Simulation summary

At the r2SCAN+rVV10 level, Au$_{4}$SrZn [Cmmm] shows a cell volume per atom of 20.2 Å³ per atom.
At the r2SCAN level, NaSrLaI6 [P-31c] shows a cell volume per atom of 45.0 Å³ per atom.
At the r2SCAN level, KO$_{2}$Sc [R$\bar{3}$m] shows a cell volume per atom of 13.7 Å³ per atom.
At the HSE06+D3 level, LaCuOSe (lanthanum copper oxyselenide) [P4/nmm] shows a cell volume per atom of 17.2 Å³ per atom. In experiments on LaCuOSe (P4/nmm), the volume is 18.19 Å³/atom (diffraction).
At the r2SCAN level, YPaAl2C3 [P2/m] shows a cell volume per atom of 14.3 Å³ per atom.
According to r2SCAN, LiF (lithium fluoride) [P6$_{3}$/mmc] has a cell volume per atom of 8.0 Å³ per atom. Experimentally, LiF (Fm-3m) has a volume of 8.17 Å³/atom (diffraction).
At the r2SCAN level, AsBiCs2Sn [Ima2] shows a cell volume per atom of 45.9 Å³ per atom.
According to r2SCAN+rVV10, ordered Ta$_{0.5}$Nb$_{0.5}$S$_{2}$ [P$\bar{3}$m1] has a cell volume per atom of 19.5 Å³ per atom.
According to r2SCAN, MgN$_{4}$V$_{3}$ [R$\bar{3}$m] has a cell volume per atom of 9.1 Å³ per atom.
At the r2SCAN level, D023 Ag$_{3}$Mg [I4/mmm] shows a cell volume per atom of 17.4 Å³ per atom. As measured, Ag3Mg (Pm-3m) has a volume of 17.34 Å³/atom (diffraction).
According to r2SCAN+D4, GeH [P63mc] has a cell volume per atom of 17.2 Å³ per atom.
According to r2SCAN, Al$_{2}$Sc [P6$_{3}$/mmc] has a cell volume per atom of 18.0 Å³ per atom.
At the r2SCAN+rVV10 level, Ar$_{2}$Hg [P$\bar{3}$m1] shows a cell volume per atom of 33.1 Å³ per atom.
According to r2SCAN+rVV10, Ac$_{2}$IIrOs [P$\bar{6}$m2] has a cell volume per atom of 30.9 Å³ per atom.
According to r2SCAN, F$_{6}$Li$_{3}$Sc [R$\bar{3}$] (spin polarisation off) has a cell volume per atom of 10.5 Å³ per atom.
According to r2SCAN, BaS$_{4}$Zn$_{3}$ [I$\bar{4}$m2] has a cell volume per atom of 21.6 Å³ per atom.